Calculated properties

When BiCuLi₂S₄ (space group I4̄2m, tetragonal) is calculated with PBEsol0, the calculated bandgap energy is 1.1 eV.

We ran r²SCAN on Cu4SnSb (space group P4mm) and found that its compression modulus is 103 GPa.

When AgCa₂ (space group I4/mmm, tetragonal) is calculated with PBEsol, the formation enthalpy is -0.2 eV/atom.

We ran PBEsol on Y₃Ga₂N₅ (space group C2/m, monoclinic) and found that its volume is 13 Å³ per atom.

When Mg₂Hg₂S₃Te (space group P4mm, tetragonal) is calculated with PBEsol, the volume is 22 Å³ per atom.

When W₃TaSe₈ (space group Pmm2, orthorhombic) (-0.8% biaxial strain in the (010) plane) is calculated with GFN1-xTB (tight binding) (remark: doubtful: the average over energy may be far from the value at the Fermi level itself, and can even change the other way), the DOS within ~0.4 eV of EF is 0.438 states/eV per atom.

We ran rev-vdW-DF2 on Sn2SeTe (space group Cm) (+1% uniaxial strain along [100]) (remark: doubtful: the gap is so narrow that the bands may be inverted) and found that its mh* (harmonic average over directions) is 0.139 m_e.

When Li2ScRuO6 (space group Fm-3m) is calculated with PBEsol, the volume is 12 Å³ per atom.

We ran SevenNet-0 (machine-learned potential) on Pb₇STe₆ (space group C2/m, monoclinic) (+1% biaxial strain in the (001) plane) and found that its volume is 35 Å³ per atom.

When CdSrPBr (space group R3m) is calculated with PBEsol, the formation enthalpy is -1.1 eV/atom.

When Mg2ZrGeO6 (space group R3) is calculated with PBEsol, the electron effective mass is 1.03 m_e.

We ran WC on FeRuCaP₂ (space group I4̄m2, tetragonal) (on the lattice of SrRuFeP2) and found that its DOS within ~0.2 eV of EF is 0.495 states/eV per atom.

We ran rev-vdW-DF2 on PbGaAlBr₆ (space group R3, rhombohedral) (+1% uniaxial strain along [11-20]) and found that its electron effective mass is 0.46 m_e.

When MoSe₂ (space group P6̄m2, hexagonal) (at 1 GPa) is calculated with revTPSS, the mh* (harmonic average over directions) is 1.280 m_e and the optical transition energy (median) is 3.835 eV. In the lab, MoSe2 (P63/mmc) shows a hole mass of 0.6 m_e (monolayer, 80 K, micro-ARPES).

When Na₄SO₅ (space group I4, tetragonal) is calculated with PBEsol, the volume is 12 Å³ per atom.

We ran mBEEF on PbAgSBr (space group P4/nmm, tetragonal) (remark: doubtful: it includes the strain energy of another functional's geometry) and found that its formation enthalpy is -0.3 eV/atom.